First-principles data

[DFT (PBEsol)] C15 HfZn2 [Fd-3m]: polycrystalline Poisson's ratio ν (Hill average) = 0.282, isotropic aggregate VP = 4.393 km s⁻¹, polycrystalline transverse sound velocity = 2.422 km s⁻¹, elastic Debye temperature θD = 320.5 K; vs experimental value: Debye temperature 289 K (calorimetric, low-temperature thermal measurement)
[DFT (PBE)] YSc2InN4 [R3m]: orientationally averaged effective hole mass (harmonic average) = 0.422 m₀, G_Hill = 107.7 GPa, E_Hill = 268.6 GPa, elastic stiffness coefficient c11 = 346.2 GPa, elastic stiffness coefficient c12 = 102.4 GPa
[HSE06@PBE] HfS2, sheet: calculated direct band gap = 3.186 eV
[r2SCAN+D3(BJ)-ATM] Cs3Bi [Fm-3m], under 2 GPa: cell volume per atom = 43.8 Å³/atom
[DFT (PBE)] Ni4GeSi [C2/m]: DOS within ~0.2 eV of EF = 0.387 states/eV per atom
[vdW-DF2] wurtzite GaN, (0001) in-plane biaxial strain of +0.75% (remark: without LO-TO splitting): highest Γ-point phonon frequency = 609 cm⁻¹; vs experimental value: unstrained GaN (P63mc): highest zone-centre phonon 692 cm⁻¹ (300 K, inelastic x-ray scattering)
[PET-MAD-S 1.6 (machine-learned potential)] Rb3Ca2Cl7 [I4/mmm], +1% biaxial strain in the (110) plane: energy relative to the unstrained structure = 0.677 meV atom⁻¹, average in-plane stress (tensile positive) = 0.338 GPa
[PBEsol+U] CrTaO4 [Cmmm], (001) in-plane biaxial strain of -1%: magnetic moment per atom = 0.50 μB per atom
[vdW-DF2] GeTiO3 [R-3], -2% biaxial strain in the (0001) plane: cell volume per atom = 14.9 Å³/atom
[PET-OMat-S (machine-learned potential)] 2H-AlN, -1.6% axial strain in the [0001] direction: energy relative to the unstrained structure = 2.826 meV atom⁻¹, uniaxial tensile stress (negative in compression) = -5.066 GPa
[DFT (r2SCAN)] CaMgCuS3 [P-62m] (remark: doubtful: it includes the strain energy of another functional's geometry): energy relative to the ordered P-6 structure = 6.739 meV atom⁻¹
[DFT (PBE)] TaTi3Si4 [Pmmm], uniaxially strained by -3% along [001], zero transverse strain: DOS within ~0.2 eV of EF = 0.584 states/eV per atom
[PBE+U] RbNiAsO4 [R-3]: enthalpy of formation = -1.79 eV/atom
[DFT (PBEsol)] Co2PtCu4 [R3m]: lattice parameter a = 2.578 Å, cell length c = 43.26 Å, density = 11.35 g/cc, avg. NN distance rNN = 2.508 Å, minimum first-shell distance around Co = 2.488 Å, distance from Co to its farthest first-shell neighbor = 2.607 Å
[DFT (PBEsol)] YInGa4Al2N8 [Pm], -2.4% axial strain in the [100] direction: lattice parameter a = 5.563 Å, b = 3.291 Å, cell length c = 10.69 Å, density = 5.502 g/cc, avg. NN distance rNN = 1.938 Å, minimum first-shell distance around Y = 2.116 Å
[PBE+U] Li2MgV3O8 [P31c]: enthalpy of formation = -2.58 eV/atom
[PBE+U] NaCoMo2O8 [P-1]: cell volume per atom = 15.4 Å³/atom
[DFT (PBEsol)] BaSrRu2O6 [Amm2]: enthalpy of formation = -1.78 eV/atom
[HSE06@PBE] Ga5AlP6 [Pm]: calculated direct band gap = 2.279 eV
[CHGNet 0.3.0 (machine-learned potential)] CsRbBi2F8 [P2/m], under biaxial strain of +1% in the (010) plane, other dimensions fixed: energy relative to the unstrained structure = 1.085 meV atom⁻¹, average in-plane stress (tensile positive) = 0.872 GPa
[DFT (PBEsol)] Ge3Si [R3m], under biaxial strain of -2.25% in the (0001) plane, other dimensions fixed (remark: without LO-TO splitting): highest Γ-point phonon frequency = 414 cm⁻¹
[hybrid DFT (HSE06)] Au2Se2Te, sheet: calculated E_gap = 0.00 eV
[DFT-LDA] Ca2BiTaO6 [I4/m]: CBM effective mass = 0.68 m₀
[DFT (PBEsol)] Ti3MoSi8 [C222]: density = 4.703 g/cc, avg. NN distance rNN = 2.513 Å, lattice parameter a = 8.156 Å, b = 8.511 Å, cell length c = 4.722 Å, ⟨dNN⟩ (Mo site, 10-fold coordination) = 2.656 Å